Ti₂MoN₃ (P3̄m1) / DFT (PBE) / volume per atom: 9.8 A^3/atom
orthorhombic BaTiO₃, (001) in-plane biaxial strain of -2.4% / PET-MAD-S 1.6 (machine-learned potential) / volume per atom: 12.6 A^3/atom [experimental value: unstrained BaTiO3 (Amm2): volume 12.87 Å³/atom (diffraction)]